Calculated properties

| Formula | Symmetry | Method | V/N [Å3/atom] | measured |
|---|---|---|---|---|
| Ge | R-3m | DFT-PBEsol | 19 | Ge (Fd-3m): volume = 22.64 Å³/atom (298 K, diffraction) |
| zinc hexafluorotitanate (ZnTiF6) | Fm-3m | PBEsol+U | 14 | - |
| ZrSn2S4Se2 | Cm | rev-vdW-DF2 | 24 | - |
| CrNi6Sb | P4/mmm | MACE-MPA-0 (machine-learned potential) | 12 | - |